PET-MAD-S 1.6+D3(BJ) (machine-learned potential) predicts that CaCdF2I2 (R-3m) (remark: without LO-TO splitting) has a maximum zone-center phonon frequency (no LO-TO splitting) of 419 1/cm.
DFT-PBE gives LiMg (P-6m2) (+1.5% biaxial strain in the (10-10) plane) (remark: without LO-TO splitting) a maximum zone-center phonon frequency (no LO-TO splitting) of 296 1/cm.
DFT-PBEsol predicts that CoTi (Pm-3m) (remark: without LO-TO splitting) has a maximum zone-center phonon frequency (no LO-TO splitting) of 236 1/cm.
DFT-PBE gives antifluorite K$_2$SnCl$_6$ (+0.75% biaxial strain in the (001) plane) (remark: without LO-TO splitting) a maximum zone-center phonon frequency (no LO-TO splitting) of 293 1/cm. As measured, unstrained K2SnCl6 (Fm-3m) has a highest zone-centre phonon of 322 cm⁻¹ (powder, Raman spectroscopy).